{"formula": "Mg5OSe4", "sg": "Immm", "xc": "MACE-MPA-0 (machine-learned potential)", "remark": "without LO-TO splitting", "ω_max(Γ) [cm^-1]": 370}
{"formula": "WC-type zirconium monotelluride", "xc": "HSE06", "remark": "doubtful: it includes the strain energy of another functional's geometry", "E_form [eV atom⁻¹]": -1.09}
{"formula": "tetragonal AlNi₂AgTe₄", "sg": "I4̄2m, no. 121", "case": "constrained to the AgZn₂AlTe₄ lattice", "xc": "MACE-MPA-0 (machine-learned potential)", "bulk modulus K [GPa]": 30}
{"formula": "monoclinic Al₄Te₃Se₃", "sg": "Cm, no. 8", "case": "constrained to the Al₄Te₃S₃ lattice", "xc": "HSE06", "calculated band gap Eg [eV]": 2.77}
{"formula": "orthorhombic Sc₅PBi₄", "sg": "Immm, no. 71", "xc": "PET-OMat-S (machine-learned potential)", "remark": "without LO-TO splitting", "ω_max(Γ) [cm^-1]": 275}
{"formula": "trigonal SnPdTi₆", "sg": "P3̄, no. 147", "xc": "optB86b-vdW", "remark": "doubtful: it includes the strain energy of another functional's geometry", "ΔE relative to the Pm3̄ configuration [meV atom⁻¹]": -23.91}
{"formula": "tetragonal AgNa₂TlO₂", "sg": "I4/mmm, no. 139", "xc": "MS0", "E_form [eV atom⁻¹]": -0.89}
{"formula": "orthorhombic SnCuNi₂", "sg": "Pmmn, no. 59", "xc": "HSEsol", "remark": "doubtful: it includes the strain energy of another functional's geometry", "ΔE (vs. Fm3̄m phase) [meV atom⁻¹]": 1.70}
{"formula": "Mg2Hf2SnO8", "sg": "C2/m", "xc": "SevenNet-0 (machine-learned potential)", "G_VRH [GPa]": 43.81, "VRH Young's modulus [GPa]": 116.3, "Poisson's ratio νH in the Hill approximation": 0.327, "vL (polycrystal) [km/s]": 5.144, "transverse elastic wave velocity in the polycrystal [km/s]": 2.608, "Debye characteristic temperature from elastic data [K]": 370.8}
{"formula": "orthorhombic Cu₂AgRh", "sg": "Pmm2, no. 25", "xc": "MS-B86bl", "remark": "doubtful: it includes the strain energy of another functional's geometry", "E_form [eV atom⁻¹]": 0.15}
{"formula": "S", "sg": "P21/c", "case": "+2% biaxial strain in the (010) plane", "xc": "r2SCAN+D3(BJ)", "calculated direct band gap [eV]": 2.629}
{"formula": "orthorhombic AlCu₆Ti", "sg": "Pmm2, no. 25", "xc": "PBEsol", "R(589 nm) [%]": 54.63, "index of refraction n for 589 nm light": 3.569, "Im(ñ) at 589 nm": 3.254, "index of refraction n for 193 nm light": 1.173, "Im(ñ) at 193 nm": 2.093}
{"formula": "hexagonal Zr₃O", "sg": "P6₃22, no. 182", "case": "biaxial ε∥ = +3%, (112̄0) plane", "xc": "BEEF-vdW", "atomic volume [Å³/atom]": 18.6, "measured": "unstrained Zr3O (R-3c): volume 17.83 Å³/atom (diffraction)"}
{"formula": "rhombohedral HgRb₂Cs₂Sb₂", "sg": "R3̄m, no. 166", "case": "biaxial ε∥ = +1%, (0001) plane", "xc": "HSE06", "out-of-plane strain ε⊥ for the (0001) orientation [%]": -0.446}
{"formula": "beta-beryllium monoxide", "case": "-2% strain applied along the [100] axis", "xc": "HSE06", "calculated band gap Eg [eV]": 9.25, "measured": "unstrained BeO (P63mc): band gap 10.6 eV"}
{"formula": "tetragonal Cd₄SSe₂Te", "sg": "P4̄m2, no. 115", "case": "under uniaxial strain of +1% in the [001] direction, other dimensions fixed", "xc": "r2SCAN", "electron effective mass m* [m_e]": 0.10}
{"formula": "monoclinic Pt₃Fe₅Mn₂", "sg": "P2/m, no. 10", "case": "constrained to the Mn₂Fe₅Ni₃ lattice", "xc": "PBEsol+DMFT", "calculated band gap Eg [eV]": 0.00}
{"formula": "cubic perovskite NbSrO₃", "case": "biaxial ε∥ = -0.8%, (111) plane", "xc": "CHGNet 0.3.0 (machine-learned potential)", "strain-induced change in total energy [meV atom⁻¹]": 0.895, "average in-plane stress (σxx + σyy)/2 (tensile > 0) [GPa]": -1.405}
{"formula": "monoclinic Sn₂PdBa", "sg": "C2/c, no. 15", "xc": "r2SCAN", "atomic volume [Å³/atom]": 28.1}
{"formula": "hexagonal AlNb₃N₂", "sg": "P6₃/mmc, no. 194", "xc": "HSEsol", "remark": "without LO-TO splitting", "ω_max(Γ) [cm^-1]": 565}
{"formula": "orthorhombic Cu₈CoTi₇", "sg": "Pmm2, no. 25", "case": "-1.5% strain applied along the [001] axis", "xc": "EAM (force field)", "strain-induced change in total energy [meV atom⁻¹]": 0.312, "uniaxial stress (tension positive) [GPa]": -0.446}
{"formula": "rhombohedral SnMnTl₄F₁₂", "sg": "R3̄m, no. 166", "case": "biaxial ε∥ = -1%, (0001) plane", "xc": "PBEsol", "directionally averaged hole effective mass (harmonic mean) [m_e]": 2.418, "maximum local spin moment [μ_B]": 2.677, "strain-induced change in total energy [meV atom⁻¹]": 0.593, "average in-plane stress (σxx + σyy)/2 (tensile > 0) [GPa]": -0.300}
{"formula": "monoclinic LiC₂Se₂", "sg": "C2/m, no. 12", "xc": "PBEsol", "atomic volume [Å³/atom]": 20.3}
{"formula": "Mn6CN2", "sg": "P-31m", "xc": "HSE06", "calculated band gap Eg [eV]": 0.00}
{"formula": "tetragonal Co₅MoSi₄", "sg": "P4/mmm, no. 123", "case": "constrained to the MoRu₅Si₄ lattice", "xc": "rev-vdW-DF2", "net spin moment [μ_B/atom]": 0.37}
{"formula": "trigonal MoTiS₂Te₂", "sg": "P3m1, no. 156", "xc": "SCAN", "remark": "doubtful: the gap is so narrow that the bands may be crossed or inverted", "calculated direct band gap [eV]": 0.633}
{"formula": "trigonal Cd₂PdPt₃Y₂", "sg": "P3m1, no. 156", "xc": "rev-vdW-DF2", "remark": "doubtful: it includes the strain energy of another functional's geometry", "E_form [eV atom⁻¹]": -0.83}
{"formula": "monoclinic Cu₈Co₃", "sg": "C2/m, no. 12", "xc": "SevenNet-l3i5 (machine-learned potential)", "remark": "without LO-TO splitting", "ω_max(Γ) [cm^-1]": 279}
{"formula": "monoclinic Sn₃Ge₅Se₈", "sg": "Cm, no. 8", "case": "Cm-ordered, unlike-pair fraction 75%", "xc": "sX-LDA", "calculated direct band gap [eV]": 1.092}
{"formula": "monoclinic CdAu₂SiS₃Se", "sg": "Cm, no. 8", "xc": "r2SCANh", "calculated band gap Eg [eV]": 1.64}
{"formula": "trigonal Co₂Ni₅SiGe₃", "sg": "P3m1, no. 156", "xc": "r2SCAN", "a [angstrom]": 3.909, "cell parameter along the c axis [angstrom]": 9.884, "density [g cm⁻³]": 8.346, "mean nearest-neighbour distance [angstrom]": 2.323, "d_min(Co–first shell) [angstrom]": 2.261, "d_max from Co to its first coordination shell [angstrom]": 2.648}
{"formula": "rocksalt argentous fluoride", "xc": "SCAN", "atomic volume [Å³/atom]": 14.8, "measured": "volume 14.89 Å³/atom (diffraction)"}